Simulation summary

LiNiO2 (P21/c)
functional: PBEsol+U
remark: without LO-TO splitting
top zone-centre optical mode: 585 cm⁻¹
lab value: LiNiO2 (R-3m): highest zone-centre phonon 545 cm⁻¹ (powder, Raman scattering)

EuSi(PO<sub>4</sub>)<sub>2</sub> (No. 147)
functional: DFT-HSE06
V/N: 11.6 Å³/atom

HfCoH<sub>6</sub> (No. 12)
functional: DFT-r2SCAN
volumetric mass density: 7.56 g cm⁻³
decomposition energy (negative if stable): 112 meV/atom
cohesive energy: 3.28 eV atom⁻¹

ordered Rb<sub>0.875</sub>Li<sub>0.125</sub>C<sub>6</sub>Cl (No. 6)
functional: r²SCAN+rVV10
V/N: 14.4 Å³/atom

Cs<sub>2</sub>Sn<sub>2</sub>O<sub>3</sub> (No. 199)
functional: DFT-PBE
volumetric mass density: 4.77 g cm⁻³
decomposition energy (negative if stable): 14 meV/atom
cohesive energy: 3.86 eV atom⁻¹
lab value: Cs2Sn2O3 (orthorhombic, Pnma): density 4.84 g/cm³

Sr<sub>4</sub>Bi<sub>3</sub> (No. 220)
functional: DFT-PBE
net magnetic moment μ: 0.00 μB per atom

AgBiOS (No. 129)
functional: DFT-r2SCAN
V/N: 17.9 Å³/atom

WRe3N (P63mc)
functional: DFT-r2SCAN
volumetric mass density: 19.41 g cm⁻³
decomposition energy (negative if stable): 77 meV/atom
cohesive energy: 7.19 eV atom⁻¹
electronic density of states at the Fermi level N(E<sub>F</sub>): 0.57 per eV per atom

Be4UN4 (P-3m1)
functional: DFT-r2SCAN
formation energy per atom: -1.00 eV atom⁻¹

Li<sub>4</sub>Ge<sub>7</sub>O<sub>16</sub> (No. 166)
functional: DFT-r2SCAN
formation energy per atom: -1.92 eV atom⁻¹

BeHCl (No. 14)
functional: r²SCAN+rVV10
formation energy per atom: -0.88 eV atom⁻¹

LiAlTi2O6 (R3)
functional: DFT-HSE06
computed smallest valence-to-conduction band separation at the same k-point: 5.14 eV

NaAg<sub>5</sub>F<sub>4</sub> (No. 107)
functional: DFT-HSE06
computed smallest valence-to-conduction band separation at the same k-point: 3.38 eV
volumetric mass density: 5.50 g cm⁻³
decomposition energy (negative if stable): 140 meV/atom

Li6NbPS8 (Pm)
functional: DFT-r2SCAN
volumetric mass density: 2.11 g cm⁻³
decomposition energy (negative if stable): 11 meV/atom
cohesive energy: 3.89 eV atom⁻¹

Ti<sub>2</sub>B<sub>2</sub>N (No. 166)
functional: DFT-PBE
formation energy per atom: -1.26 eV atom⁻¹

FeBe<sub>2</sub>H<sub>6</sub> (No. 225)
functional: DFT-r2SCAN
formation energy per atom: 0.14 eV atom⁻¹

LaFe2Al2B (P4/mmm)
functional: DFT-PBE
bulk modulus B: 122 GPa

LuBiF<sub>6</sub> (No. 187)
functional: DFT-HSE06
computed smallest valence-to-conduction band separation at the same k-point: 7.19 eV

Hf<sub>3</sub>Ni<sub>2</sub>Ru<sub>2</sub>Si<sub>4</sub> (No. 44)
functional: DFT-r2SCAN
volumetric mass density: 9.94 g cm⁻³
decomposition energy (negative if stable): 61 meV/atom
cohesive energy: 6.27 eV atom⁻¹
electronic density of states at the Fermi level N(E<sub>F</sub>): 0.43 per eV per atom

Rb<sub>3</sub>TlSn<sub>4</sub> (No. 40)
functional: DFT-PBE
net magnetic moment μ: 0.00 μB per atom

AgBiSe<sub>2</sub> (No. 164)
functional: DFT-r2SCAN
optical dielectric constant calculated with r2SCAN: 17.73

BiI3-type FeCl<sub>3</sub>
functional: r²SCAN+rVV10
volumetric mass density: 2.95 g cm⁻³
decomposition energy (negative if stable): -208 meV/atom
cohesive energy: 3.37 eV atom⁻¹
lab value: density 2.9 g/cm³ (molysite, measured specific gravity), cohesive energy 1180.8 kJ/mol (298.15 K, atomisation enthalpy at 298 K)

Ca4FeO5 (R-3m)
functional: r²SCAN+U
remark: the magnetic order is undecided
net magnetic moment μ: 0.40 μB per atom

cadmium dolomite (Mg<sub>0.5</sub>Cd<sub>0.5</sub>CO<sub>3</sub>)
functional: DFT-r2SCAN
optical dielectric constant calculated with r2SCAN: 2.92

MnPS4 (P21/m)
functional: r²SCAN+rVV10
volumetric mass density: 2.81 g cm⁻³
decomposition energy (negative if stable): 12 meV/atom
cohesive energy: 3.77 eV atom⁻¹

Cs<sub>4</sub>AsI (No. 141)
functional: DFT-HSE06
computed smallest valence-to-conduction band separation at the same k-point: 0.69 eV

Mn<sub>2</sub>NiCu (No. 225)
functional: DFT-r2SCAN
maximum atomic magnetic moment μ<sub>max</sub>: 3.79 μB
volume magnetization μ<sub>0M</sub>: 1.97 T
magnitude of the spin polarization at the Fermi level: 38 %
energy of the lowest non-ferromagnetic order relative to the ferromagnetic state: 49.3 meV per magnetic atom

K<sub>3</sub>NaMgTeO<sub>6</sub> (No. 5)
functional: DFT-r2SCAN
computed VBM–CBM gap: 3.43 eV

MgRu<sub>4</sub>Sn<sub>3</sub> (No. 166)
functional: DFT-r2SCAN
volumetric mass density: 10.21 g cm⁻³
decomposition energy (negative if stable): -14 meV/atom
cohesive energy: 4.75 eV atom⁻¹
electronic density of states at the Fermi level N(E<sub>F</sub>): 0.30 per eV per atom

Li<sub>4</sub>TiS<sub>4</sub> (No. 121)
functional: TASK
TASK-calculated energy separation between the lowest direct gap and the fundamental gap: 0.29 eV

Rb<sub>5</sub>K<sub>5</sub>Cd<sub>3</sub>O<sub>8</sub> (No. 8)
functional: DFT-r2SCAN
optical dielectric constant calculated with r2SCAN: 3.49

ordered Cd<sub>0.5</sub>Zn<sub>0.5</sub>S (No. 122)
functional: r²SCAN+rVV10
volumetric mass density: 4.57 g cm⁻³
decomposition energy (negative if stable): 6 meV/atom
cohesive energy: 3.15 eV atom⁻¹